Computed values

Experimentally, ZrS2 (P-3m1) has a band gap of 1.7 eV. We ran PBE on ZrS2 (zirconium disulfide) [P-3m1] and found that its computed band-gap energy is 0.65 eV. When SSeSn (alloy, P-3m1) is measured, the band gap is 1.59 eV (nanostructure, diffuse reflectance). When SSeSn [R3m] is calculated with LDA (VWN), the computed band-gap energy is 0.00 eV. Measurements on Mg0.25Zn0.75O (alloy, wurtzite, P63mc) find a band gap of 3.8 eV (film, 300 K, optical absorption). We ran r²SCAN+rVV10 on ordered Mg0.25Zn0.75O [P-4m2] (+4.5% strain along [110], no Poisson relaxation) and found that its computed band-gap energy is 1.54 eV. We ran PBEsol on ordered TiSi0.5Sn0.5 [Pmmm] and found that its computed band-gap energy is 0.00 eV. As measured, GeS0.25Se0.75 (alloy, Pnma) has a band gap of 1.27 eV (nanostructure, diffuse reflectance). We ran rev-vdW-DF2 on ordered GeS0.25Se0.75 [Pm] (+2.4% equibiaxial strain in (001)) and found that its computed band-gap energy is 0.94 eV. We ran HSE06 on In3P2As [I-4m2] and found that its computed band-gap energy is 1.02 eV. When β-germanium nitride [P63/m] (+1% equibiaxial strain in (0001)) is calculated with PBE0@PBE, the computed band-gap energy is 3.93 eV. As measured, MnO2 (pyrolusite, P42/mnm) has a band gap of 0.25 eV. We ran PBEsol+U on MnO2 (manganese dioxide) [P42nm] and found that its computed band-gap energy is 0.50 eV. We ran LDA on the sodium magnesium zinc arsenide Na2MgZnAs2 [P-4m2] and found that its computed band-gap energy is 0.56 eV. We ran PBE on the barium lead zirconium oxide BaPbZr2O6 [P4/mmm] and found that its computed band-gap energy is 3.24 eV. We ran r²SCAN on ordered Sn0.375Si0.625 [R3m] and found that its computed band-gap energy is 0.18 eV. When Cd3ZnSSe3 [Cm] is calculated with HSE06@PBE, the computed band-gap energy is 1.55 eV. When Ti4Si3Ge [P2/m] (+1.5% uniaxial strain along [100], other dimensions held) is calculated with LDA, the computed band-gap energy is 0.00 eV. As measured, CdO (Fm-3m) has an optical gap of 2.5 eV. We ran PBE+D4 on CdO (cadmium oxide) [P42/mnm] and found that its computed band-gap energy is 0.00 eV. When N8Si5Zr [Pm] is calculated with HSE06@PBE, the computed band-gap energy is 4.10 eV. We ran r²SCAN on ferroelectric cesium dihydrogen phosphate and found that its computed band-gap energy is 5.97 eV. When ordered Hf0.75Zr0.25O2 [Pmm2] is calculated with HSE06@PBE, the computed band-gap energy is 6.38 eV. We ran GFN1-xTB (tight binding) on ordered WS0.5Se1.5 [C2/m] and found that its computed band-gap energy is 1.38 eV. We ran HSEsol on NiGeSe2 [P4mm] and found that its computed band-gap energy is 0.00 eV. When a two-dimensional structure of NbReS2Te2 (biaxially strained in plane by +1.2%) is calculated with HSE06, the computed band-gap energy is 1.18 eV. We ran PBEsol on INi2P [Cm] (+3.6% equibiaxial strain in (001)) and found that its computed band-gap energy is 0.00 eV. We ran PBE0@PBE on ordered Ge2.5Si0.5N4 [R-3m] (-1.6% equibiaxial strain in (0001)) and found that its computed band-gap energy is 4.14 eV. We ran optB86b-vdW on the platinum palladium iridium silicide PtPdIr2Si4 [Pm] and found that its computed band-gap energy is 0.00 eV. When the gallium aluminum phosphide GaAl2P3 [P3m1] is calculated with GW (G₀W₀@PBE), the computed band-gap energy is 2.17 eV. We ran AM05 on the barium lanthanum niobium oxide Ba2LaNbO6 [C2/m] (+0.75% equibiaxial strain in (010)) and found that its computed band-gap energy is 3.05 eV. We ran PBE on the titanium carbide Ti8C5 [R-3m] (uniaxially strained by +0.75% along [0001]) and found that its computed band-gap energy is 0.00 eV. We ran LAK on LaAlSi [I41md] and found that its computed band-gap energy is 0.00 eV. We ran HSE06@PBE on ordered Sn0.125Si0.875C [P3m1] (-3% strain along [0001], no Poisson relaxation) and found that its computed band-gap energy is 1.89 eV. As measured, Al0.5In0.5P (alloy, F-43m) has a smallest direct gap of 2.69 eV (film, 5 K). We ran r²SCAN on InAlP2 [P3m1] and found that its computed band-gap energy is 1.79 eV. When CN3Ti4 [C2/m] (uniaxially strained by -0.8% along [100]) is calculated with PBEsol, the computed band-gap energy is 0.00 eV. In experiments on Mg0.5Zn0.5O (alloy, P63mc), the band gap is 4.5 eV (film). We ran HSE06@PBE on ordered Mg0.5Zn0.5O [P3m1] (+0.8% equibiaxial strain in (0001)) and found that its computed band-gap energy is 3.45 eV. When BiCa3P [P-6m2] is calculated with PBE, the computed band-gap energy is 0.18 eV.